Calculated properties

DFT-PBEsol predicts that Zr6WPt in I4/mmm (-2.4% uniaxial strain along [110]) has an average DOS within approximately ±0.2 eV of the Fermi level of 1.070 states/eV per atom, an elastic strain energy of 5.251 meV per atom and a uniaxial stress (+ tensile, − compressive) of -3.527 GPa.
r2SCAN+SOC predicts that B19 WIr in Pmma, orthorhombic (biaxially strained by +1.6% in the (001) plane, cell otherwise fixed) has an average DOS within approximately ±0.2 eV of the Fermi level of 0.607 states/eV per atom, a ⟨vF⟩ of 5.253 10⁵ m/s, an elastic strain energy of 20.07 meV per atom and a ⟨σ∥⟩ (tension positive) of 13.01 GPa.
DFT (LDA) gives Au in Fm-3m (+3% biaxial strain in the (111) plane, other dimensions held) an average DOS within approximately ±0.2 eV of the Fermi level of 0.291 states/eV per atom, a ⟨vF⟩ of 13.24 10⁵ m/s, a ħω_p (directional average) of 8.754 eV, an ωp (basal plane) of 8.723 eV, an intraband plasma energy for polarisation parallel to the c axis of 8.815 eV and a bulk resistivity × MFP, directional mean of 8.601 10⁻¹⁶ Ω m². In the lab, unstrained Au (Fm-3m) shows a plasma energy of 9 eV (approximate, Drude plasma energy) and a plasma energy of 9.03 eV.
LDA (VWN) gives Al2Pd3Zn in P4/mmm an average DOS within approximately ±0.2 eV of the Fermi level of 0.342 states/eV per atom.
DFT-r2SCAN predicts that HfPdCu₄ in F4̄3m, cubic has an average DOS within approximately ±0.2 eV of the Fermi level of 0.459 states/eV per atom, a ħω_p (directional average) of 2.912 eV and a bulk resistivity × MFP, directional mean of 25.72 10⁻¹⁶ Ω m².
DFT-r2SCAN gives Li₂AgSn in F4̄3m, cubic an average DOS within approximately ±0.2 eV of the Fermi level of 0.259 states/eV per atom and a ⟨vF⟩ of 10.36 10⁵ m/s.
DFT-HSE06 gives Mo₃V in Cmcm, orthorhombic an average DOS within approximately ±0.2 eV of the Fermi level of 0.364 states/eV per atom.
DFT-HSE06 predicts that BaLiCu₂ in R3m, rhombohedral has an average DOS within approximately ±0.2 eV of the Fermi level of 0.501 states/eV per atom, a ⟨vF⟩ of 4.124 10⁵ m/s, a G_VRH of 11.09 GPa, a polycrystalline Young's modulus (Hill) of 29.33 GPa, a single-crystal elastic constant C11 of 59.33 GPa and a single-crystal elastic constant C12 of 23.81 GPa.
DFT (LDA) gives CdCu₆In in P6̄m2, hexagonal (remark: doubtful) an average DOS within approximately ±0.2 eV of the Fermi level of 0.303 states/eV per atom.
HISS gives YMn2Ge2 in I4/mmm an average DOS within approximately ±0.2 eV of the Fermi level of 0.216 states/eV per atom, a spin polarization P close to the Fermi level of -26.97 % and a maximum atom-resolved spin moment of 4.273 μ_B. In the lab, it shows an ordered moment of 2.23 μB (for Mn, 2 K, neutron powder diffraction).
DFT-HSE06 gives Sn7C in P-43m an average DOS within approximately ±0.2 eV of the Fermi level of 0.177 states/eV per atom.
HISS predicts that CaLaGa₄ in Imm2, orthorhombic has an average DOS within approximately ±0.2 eV of the Fermi level of 0.380 states/eV per atom, a G_VRH of 37.35 GPa, a polycrystalline Young's modulus (Hill) of 93.01 GPa, a VRH Poisson's ratio of 0.245, a polycrystalline longitudinal elastic wave velocity vl of 4.400 km s⁻¹ and a transverse wave speed cT in a polycrystalline solid of 2.556 km s⁻¹.
DFT-HSE06 predicts that MgHf₂Rh in P4mm, tetragonal (at 6 GPa) has an average DOS within approximately ±0.2 eV of the Fermi level of 0.363 states/eV per atom and a ⟨vF⟩ of 4.790 10⁵ m/s.
DFT-r2SCAN gives Sc2RhPd in Fm-3m an average DOS within approximately ±0.2 eV of the Fermi level of 0.515 states/eV per atom, a ⟨vF⟩ of 6.388 10⁵ m/s, a ħω_p (directional average) of 5.829 eV and a bulk resistivity × MFP, directional mean of 9.782 10⁻¹⁶ Ω m².
DFT-PBEsol predicts that LaPtSi in I41md has an average DOS within approximately ±0.2 eV of the Fermi level of 0.662 states/eV per atom.
r2SCAN+D3(BJ)-ATM+SOC gives SrCaAu₂Ga₂ in P3̄m1, trigonal an average DOS within approximately ±0.2 eV of the Fermi level of 0.517 states/eV per atom.
DFT-r2SCAN gives In₇Zn₂ in P3̄1m, trigonal (remark: doubtful: it relaxed to a cell whose proportions differ from the given one's by over 8%) an average DOS within approximately ±0.2 eV of the Fermi level of 0.366 states/eV per atom.
OFR2 gives T′-phase La₂CuO₄ (biaxially strained by +1% in the (110) plane) an average DOS within approximately ±0.2 eV of the Fermi level of 0.117 states/eV per atom.
DFT-HSE06 gives ScMoSnN in P3̄m1, trigonal an average DOS within approximately ±0.2 eV of the Fermi level of 0.364 states/eV per atom.
DFT-HSE06 gives CuAl in P4/mmm, tetragonal (remark: doubtful: this method may have relaxed the cell to another structure than the given one) an average DOS within approximately ±0.2 eV of the Fermi level of 0.204 states/eV per atom and a ⟨vF⟩ of 12.33 10⁵ m/s.
HISS gives Zr4GaSi in I422 an average DOS within approximately ±0.2 eV of the Fermi level of 0.584 states/eV per atom.
WC predicts that NbRh3Al2 in P4/mmm (on the lattice of NbRh3Ga2) has an average DOS within approximately ±0.2 eV of the Fermi level of 0.346 states/eV per atom.
DFT-PBEsol predicts that TiNiCuIn in F4̄3m, cubic has an average DOS within approximately ±0.2 eV of the Fermi level of 0.511 states/eV per atom, a ⟨vF⟩ of 3.174 10⁵ m/s, a G_VRH of 50.28 GPa, a polycrystalline Young's modulus (Hill) of 135.9 GPa, a single-crystal elastic constant C11 of 183.7 GPa and a single-crystal elastic constant C12 of 136.5 GPa.
DFT-HSE06 gives PdInSn in P63mc an average DOS within approximately ±0.2 eV of the Fermi level of 0.296 states/eV per atom.
DFT-PBEsol predicts that CdSc₃C in Pm3̄m, cubic has an average DOS within approximately ±0.2 eV of the Fermi level of 1.371 states/eV per atom, a G_VRH of 50.46 GPa, a polycrystalline Young's modulus (Hill) of 129.5 GPa, a single-crystal elastic constant C11 of 143.4 GPa, a single-crystal elastic constant C12 of 77.64 GPa and a single-crystal elastic constant C44 of 67.23 GPa.
vdW-DF3-opt1 predicts that Li₂AgAs in P6₃/mmc, hexagonal has an average DOS within approximately ±0.2 eV of the Fermi level of 0.063 states/eV per atom.
TPSS gives SrMg₃Cd₂ in P6/mmm, hexagonal an average DOS within approximately ±0.2 eV of the Fermi level of 0.534 states/eV per atom.
r2SCAN+D3(BJ) predicts that Hf₂Au₃Zn in P4mm, tetragonal has an average DOS within approximately ±0.2 eV of the Fermi level of 0.651 states/eV per atom.
DFT-r2SCAN predicts that IrAu₃ in Pm3̄m, cubic (at the lattice parameters of IrPd₃) (remark: doubtful) has an average DOS within approximately ±0.2 eV of the Fermi level of 0.690 states/eV per atom.
SCAN gives NiCu₂ in P3̄m1, trigonal (uniaxial strain ∥ [112̄0]: +2.25%, transverse dimensions constant) an average DOS within approximately ±0.2 eV of the Fermi level of 0.585 states/eV per atom and a ⟨vF⟩ of 4.890 10⁵ m/s.
DFT-HSE06 gives Nb₄AlSiC₂ in P6̄m2, hexagonal an average DOS within approximately ±0.2 eV of the Fermi level of 0.258 states/eV per atom.
DFT-r2SCAN predicts that NbHfC in P3m1, trigonal (at the lattice parameters of NbWC) has an average DOS within approximately ±0.2 eV of the Fermi level of 0.701 states/eV per atom, a ⟨vF⟩ of 3.701 10⁵ m/s, a ħω_p (directional average) of 4.955 eV, an ωp (basal plane) of 5.204 eV, an intraband plasma energy for polarisation parallel to the c axis of 4.415 eV and a bulk resistivity × MFP, directional mean of 8.695 10⁻¹⁶ Ω m².